Q: What does PBE+rVV10L give for Sc4GaN5 (R-3m)?
A: The electron effective mass is 0.30 electron masses.

Task: estimate the MEAM (force field) result for Pd4Ni3 (R-3m) (+2% biaxial strain in the (0001) plane).
Answer: volume 14 Å³ per atom

Q: What does GFN1-xTB (tight binding) give for Al4P3As (No. 38)?
A: The volume is 21 Å³ per atom.

Task: estimate the GW (G0W0 from PBE) result for tetragonal zinc fluoride (+2.4% biaxial strain in the (001) plane).
Answer: computed smallest direct gap 6.800 eV
Measurements on unstrained ZnF2 (P42/mnm) find a band gap of 7.0 eV.

Q: What does GGA-PBE give for Al2PAs (No. 156)?
A: The elastic constant C33 is 155.4 GPa, the elastic constant C44 is 35.53 GPa, the Poisson's ratio (Hill average) is 0.256, the Vickers hardness (empirical estimate) is 6.497 GPa, the longitudinal speed of sound in a polycrystal is 6.631 km/s and the transverse speed of sound in a polycrystal is 3.799 km/s.

Q: What does GGA-PBEsol give for K4AgAuSbAs (No. 8) (+1.5% biaxial strain in the (001) plane, other dimensions held)?
A: The mean distance to the nearest neighbour is 3.006 Å, the shortest distance from Ag to its first shell of neighbours is 2.531 Å and the longest distance from Ag to its first shell of neighbours is 2.675 Å.

Task: estimate the PBE+U result for Pb3CoNb2O9 (No. 8).
Answer: formation energy -2.2 eV per atom

Q: What does HSE06@PBE give for Na2AgInF6 (No. 225)?
A: The computed smallest direct gap is 2.730 eV.

Task: estimate the GGA-PBEsol result for NiAs-type MoN (P63/mmc) (-0.5% uniaxial strain along [0001]).
Answer: volume 10 Å³ per atom
When unstrained MoN (P63mc) is measured, the volume is 10.01 Å³/atom (diffraction).

Task: estimate the GGA-PBE result for MnNiZnSn (No. 99).
Answer: magnetic moment 0.8 μB per atom

Q: What does GGA-PBEsol give for In2GaAlN4 (No. 156) (P3m1 order with 20% unlike pairs)?
A: The lattice constant a is 3.333 Å, the lattice constant c is 10.94 Å, the density is 6.032 g/cm³ and the mean distance to the nearest neighbour is 1.989 Å.

Task: estimate the GGA-PBEsol result for CsCl-type LiHg (Pm-3m) (remark: doubtful).
Answer: mean distance to the nearest neighbour 2.840 Å and mean distance from the Hg site to its 8 nearest neighbours 2.840 Å